Calculated properties

Crystal, Symmetry, Method, Remark, Result, measured
ZnRhNb14, Cmmm, DFT-r2SCAN, -, volume per atom 17 Å3/atom, -
WGa12Al6, R-3, DFT-r2SCAN, -, shortest Ga–Al bond length 2.58 Å; nearest-neighbour Ga–Ga distance 2.59 Å; shortest W–Al bond length 2.75 Å, -
AlZr6O, R-3, DFT-r2SCAN, "metallic, and in good metals electrons carry most of the heat", Wiedemann–Franz electronic thermal conductivity at 300 K 6.9 W/(m K); B/G 2.60; longitudinal speed of sound 5.27 km s⁻¹; vt 2.66 km s⁻¹; Debye-averaged speed of sound 2.98 km s⁻¹; Debye temperature θD 328 K; minimum lattice thermal conductivity 0.80 W/(m K), -
Ce3Rh2Ge2, Pbcm, DFT-r2SCAN, -, mean net atomic charge of Ce from Bader analysis 1.30 e; mean net atomic charge of Rh from Bader analysis -1.03 e; mean net atomic charge of Ge from Bader analysis -0.92 e, -
FePtCl6·6H2O, P-1, r²SCAN+U+rVV10, -, electron mass 18° off the a-axis 44 m₀; electron m* at 18° relative to [01−1] 48 m₀, -
ScCo2SiB, I4mm, DFT-r2SCAN, -, real part of the dielectric constant at a wavelength of 633 nm -3.3; imaginary dielectric function ε2(633 nm) 19, -
SnCd2Tl3F9, P-3m1, r²SCAN shifted to the HSE06 gap, -, refractive index n (λ → ∞) 1.83; high-frequency dielectric constant 3.36; index of refraction n for 589 nm light 1.89; static electronic birefringence 0.008; 589 nm birefringence 0.019; Abbe value 16, -
Ga3AgHf2, Cm, DFT-r2SCAN, -, ΔEf -0.4 eV/atom, -
Y2InGe2, P4/mbm, DFT-r2SCAN, -, mean Bader basin volume V_Bader of Y 16.8 Å3; mean Bader basin volume V_Bader of In 27.9 Å3; mean Bader basin volume V_Bader of Ge 26.3 Å3, -
Sc8As3P3S, R-3m, DFT-r2SCAN, -, compression modulus 92 GPa, -
RuThSb2, P4/nmm, DFT-r2SCAN, -, shortest Ru–Sb bond length 2.66 Å; nearest-neighbour Sb–Sb distance 3.14 Å; shortest Th–Ru bond length 3.22 Å, -
C8H10ClNO3, P-1, r²SCAN+rVV10, -, splitting of the top two valence bands 0.00 eV, -
WNi4, I4/m, DFT-r2SCAN, -, mean net atomic charge of W from Bader analysis 0.84 e; mean net atomic charge of Ni from Bader analysis -0.21 e, -
Ba2OTe, P4/nmm, r²SCAN+rVV10, -, Te 5p electron count per atom (filled states) 5.3; centre of gravity of the occupied Te 5p states with respect to the top of the valence band -0.83 eV, -
Ba2GeF8, C2/m, DFT-r2SCAN, -, "electron DOS effective mass 0.64 m₀; conduction band effective density of states Nc at 300 K 1.3e+19 cm^-3; ΔE to next CB 1.49 eV; hole effective mass 7.1 m₀; m*_DOS,h 17 m₀; valence band effective density of states Nv at 300 K 1.7e+21 cm^-3", -
Ga2Au3Cs, Pnma, DFT-r2SCAN, -, volume per atom 23 Å3/atom, "volume 22.58 Å³/atom (293 K, diffraction)"